formula & symmetry & method & result & experiment \\
\hline
hexagonal BaTiO3 & P6_3/mmc & hybrid DFT (HSE06) & calculated least direct gap 3.32 eV; calculated band gap with spin-orbit coupling 3.32 eV & BaTiO3 (tetragonal, P4mm): smallest direct gap 3.05 eV (single crystal, 298 K, from k^2 extrapolation, optical absorption edge), band gap 3.3 eV \\
In2SeS & P3m1 & hybrid DFT (HSE06) & calculated least direct gap 2.02 eV & - \\
ThSiC2 & Pbca & hybrid DFT (HSE06) & calculated least direct gap 1.25 eV; calculated band gap with spin-orbit coupling 1.18 eV & - \\
Ba3Cd4O7 & C2/m & hybrid DFT (HSE06) & calculated least direct gap 2.51 eV; calculated band gap with spin-orbit coupling 1.94 eV & - \\
Cs2WO(O2)F4 & Cmc21 & r²SCAN+rVV10 & calculated least direct gap 3.66 eV & - \\
Ba4Ga8Ge15 & I-42m & hybrid DFT (HSE06) & calculated least direct gap 0.80 eV; calculated band gap with spin-orbit coupling 0.69 eV & - \\
Yb4SiTe2 & I-42d & hybrid DFT (HSE06) & calculated least direct gap 1.26 eV; calculated band gap with spin-orbit coupling 1.00 eV & - \\
lead tungsten oxide (Pb2WO5) & Cc & r²SCAN+rVV10 & calculated least direct gap 2.95 eV; calculated band gap with spin-orbit coupling 2.53 eV & Pb2WO5 (C2/c): band gap 3.4 eV (powder, UV/Vis reflectance edge); Pb2WO5 (C2/m): band gap 3.9 eV (powder, UV/Vis reflectance absorption edge) \\
MgIn2SeS3 & C2/m & hybrid DFT (HSE06) & calculated least direct gap 1.63 eV & - \\
GeSe2 & P4_2/nmc & hybrid DFT (HSE06) & calculated least direct gap 1.28 eV; calculated band gap with spin-orbit coupling 1.09 eV & GeSe2 (P21/c): band gap 2.74 eV (at an unstated temperature); GeSe2 (amorphous): optical gap 2.2 eV (optical absorption) \\
KSiTe & Fm-3 & hybrid DFT (HSE06) & calculated least direct gap 1.27 eV; calculated band gap with spin-orbit coupling 1.20 eV & - \\
calcium lead oxide (CaPb2O3) & Pnma & hybrid DFT (HSE06) & calculated least direct gap 2.67 eV & - \\
SrLaZnSbO6 & Pc & hybrid DFT (HSE06) & calculated least direct gap 4.34 eV; calculated band gap with spin-orbit coupling 4.34 eV & - \\
sodium calcium yttrium telluride (NaCa2YTe4) & P2/m & hybrid DFT (HSE06) & calculated least direct gap 1.46 eV; calculated band gap with spin-orbit coupling 1.17 eV & - \\
calcium lead selenide (Ca3PbSe4) & P2/c & hybrid DFT (HSE06) & calculated least direct gap 3.39 eV; calculated band gap with spin-orbit coupling 2.79 eV & - \\
sodium zinc selenide (Na2ZnSe2) & Ibam & hybrid DFT (HSE06) & calculated least direct gap 2.94 eV; calculated band gap with spin-orbit coupling 2.81 eV & band gap 2.9 eV (powder, diffuse reflectance) \\
AgBeAlTe3 & P21 & hybrid DFT (HSE06) & calculated least direct gap 2.76 eV & - \\
CsSbS2 & C2/c & hybrid DFT (HSE06) & calculated least direct gap 2.55 eV; calculated band gap with spin-orbit coupling 2.50 eV & - \\
lutetium plutonium oxide (LuPuO4) & I4_1/amd & hybrid DFT (HSE06) & calculated least direct gap 1.66 eV & - \\
SnGe2Si & I-42d & hybrid DFT (HSE06) & calculated least direct gap 1.05 eV; calculated band gap with spin-orbit coupling 0.87 eV; density 4.92 g/cm³; energy above competing phases 43 meV/atom & - \\
Na2TaNbTe4 & Pmmn & hybrid DFT (HSE06) & calculated least direct gap 0.89 eV; calculated band gap with spin-orbit coupling 0.70 eV & - \\
Ga3O4F & P-3 & hybrid DFT (HSE06) & calculated least direct gap 5.01 eV; calculated band gap with spin-orbit coupling 4.82 eV & - \\
strontium iron oxide (SrFeO4) & P2_1/c & r²SCANh & calculated least direct gap 2.73 eV; density 4.08 g/cm³; energy above competing phases 145 meV/atom & - \\
potassium copper oxide (KCuO) & I4/mmm & hybrid DFT (HSE06) & calculated least direct gap 2.87 eV; density 3.27 g/cm³; energy above competing phases -62 meV/atom & KCuO (KAgO type, I-4m2): density 3.27 g/cm³ (directly measured density) \\
K3Mo2O8 & C2/m & r²SCAN+U & calculated least direct gap 1.42 eV & - \\
BaB6 & Pm-3m & hybrid DFT (HSE06) & calculated least direct gap 0.36 eV; calculated band gap with spin-orbit coupling 0.36 eV & - \\
calcium cadmium oxide (Ca3CdO4) & Pm-3m & hybrid DFT (HSE06) & calculated least direct gap 3.46 eV; calculated band gap with spin-orbit coupling 2.62 eV & - \\
zinc-blende GaAs & F-43m & hybrid DFT (HSE06) & calculated least direct gap 1.36 eV; calculated band gap with spin-orbit coupling 1.24 eV & band gap 1.43 eV (sphalerite, at Γ), band gap 1.43 eV (bulk) \\
Ag4CdGe2S7 & Cc & hybrid DFT (HSE06) & calculated least direct gap 1.92 eV & - \\
calcium beryllium nitride (CaBe2N2) & I4/mcm & hybrid DFT (HSE06) & calculated least direct gap 2.49 eV & - \\
cobalt aluminum oxide (CoAl3O6) & Cm & hybrid DFT (HSE06) & calculated least direct gap 4.45 eV & - \\
rubidium sodium barium oxide (RbNa5Ba3O6) & P2_1/m & PBE0 & calculated least direct gap 2.98 eV; density 4.07 g/cm³; energy above competing phases 21 meV/atom & - \\